Calculated properties

[r2SCAN+rVV10] HgTe (F-43m): magnetization M = 0.00 μ_B/atom
[r²SCAN] Pd4InSi (Pmc21): magnetization M = 0.00 μ_B/atom
[r²SCAN] Cu6Ca2As5 (I4/mmm, #139): magnetization M = 0.00 μ_B/atom
[HSE06] FeSi-type RuSi: magnetization M = 0.00 μ_B/atom
[r²SCAN] Mn4SnSb3 (P-6m2): magnetization M = 1.81 μ_B/atom
[r2SCAN+rVV10] AgSb4Se7 (P-3m1, #164): magnetization M = 0.00 μ_B/atom
[r²SCAN] Al3Mn (P-6m2, #187): magnetization M = 0.09 μ_B/atom
[r2SCAN+U+rVV10] delafossite CuFeO2 (R-3m): magnetization M = 0.00 μ_B/atom; vs measured: saturation moment per atom 1.25 μB (delafossite, rhombohedral, powder, in a saturating field, 8 K, pulsed-field magnetization)
[r²SCAN] Ag3Ga(PO4)2 (C2/m): magnetization M = 0.00 μ_B/atom
[optB86b-vdW] AlGeTe (R-3m, #166): magnetization M = 0.00 μ_B/atom
[r2SCAN+U] double perovskite Ba2MgWO6 (Fm-3m): magnetization M = 0.00 μ_B/atom
[r²SCAN] AlCsO2 (Fd-3m, #227): magnetization M = 0.00 μ_B/atom
[r2SCAN+U] MnCa4O5 (I4/m, #87): magnetization M = 0.00 μ_B/atom
[r2SCAN+rVV10] ZnK2Te2 (P-4m2, #115): magnetization M = 0.00 μ_B/atom
[r²SCAN] Fe6Ga (C2/m): magnetization M = 2.19 μ_B/atom
[r²SCAN] Dy4HgS2 (Cmcm) (remark: 4f moments left out): magnetization M = 0.00 μ_B/atom